Q: What does PBEsol give for the monoclinic copper(II) fluoride (010) surface (7.0 Å film)?
A: The average nearest-neighbor distance ⟨dNN⟩ is 1.890 angstrom, the distance between the top and bottom atomic planes of the slab is 6.694 angstrom and the smallest interatomic separation is 1.851 angstrom.

Q: What does LDA give for a (100)-oriented surface of sodium iron arsenide (NaFeAs) [P4/nmm] (3.9 Å film) (remark: doubtful)?
A: The work function is 3.5 eV.
In the lab, NaFeAs (P4/nmm) shows a work function of 2.45 eV (on the (001) face, by laser photoemission, on a cleaved crystal).